First-principles data

HfZrTiN3 (P3m1), +1.5% biaxial strain parallel to (0001) by DFT (PBEsol) -> energy relative to the unstrained cell 6.926 meV/atom, mean in-plane stress, positive in tension 6.847 GPa
CuPt-ordered Ga2PAs, +0.5% axial strain in the [11-20] direction by GFN1-xTB (tight binding) -> energy relative to the unstrained cell 0.139 meV/atom, uniaxial stress, positive in tension 0.409 GPa
Sn2Pt2S7Se (Cm), +3% axial strain in the [100] direction by PBE+D3(BJ) -> hole mass (harmonic mean over directions) 0.661 m_e, energy relative to the unstrained cell 1.125 meV/atom, uniaxial stress, positive in tension 0.603 GPa
Sb2STe2 (R3m), +0.5% biaxial strain parallel to (0001) by PET-MAD-S 1.6+D3(BJ) (machine-learned potential) (remark: without LO-TO splitting) -> top optical phonon 232 cm-1
rutile GeO2 (P42/mnm) by DFT (PBEsol) (remark: without LO-TO splitting) -> top optical phonon 817 cm-1; vs observed: highest zone-centre phonon = 870 cm⁻¹ (rutile, single crystal, nonpolarized backscattering Raman)
Ti2TaRu3 (P4/mmm) by PET-OMAD-S (machine-learned potential) (remark: without LO-TO splitting) -> top optical phonon 331 cm-1
Ge2Si (P3m1), -1.5% uniaxial strain along [11-20] by HSE06@PBE -> theoretical band gap 0.82 eV
wurtzite GaAs (P63mc) by optB86b-vdW -> volume 23.2 Å³/atom; vs observed: GaAs (F-43m): volume = 22.59 Å³/atom (diffraction)